Computed values

crystal, symmetry, case, method, result, observed
Rb2Li3InS4, #26, -, DFT (r2SCAN), calculated electronic band gap 3.02 eV, -
AlSb, F-43m, -, r²SCAN+D4, volume 29.2 Å³/atom, volume 28.86 Å³/atom (diffraction)
GaCl2, #52, -, hybrid DFT (HSE06), calculated min. direct gap 4.85 eV, -
GdCu, Pm-3m, (100) surface, PET-MAD, MLIP transition-state energy for NH3 dissociation on MLIP-relaxed structures -0.46 eV; machine learning force field (MLFF) energy of nondissociative NH3 adsorption at MLFF-relaxed geometries -0.79 eV; MLIP energy of adjacent coadsorbed NH3 fragments (MLIP-relaxed structures) -1.92 eV, -
La4N2Te3, #12, -, DFT (r2SCAN), volume 29.3 Å³/atom, -
K2BeO2 (010) surface, #14, -, r²SCAN+rVV10, surface energy γ 0.37 J/m², -
HfN/HfO2 (1.8 nm)/SiO2 (0.7 nm) with 1 N in the oxygen plane, -, -, drift-diffusion with the PBEsol/HSE06 barrier, threshold voltage V_th -0.360 V; channel carrier density n_s 17.4 10¹²/cm², -
Na3MgSbS, #129, -, hybrid DFT (HSE06), calculated min. direct gap 1.81 eV, -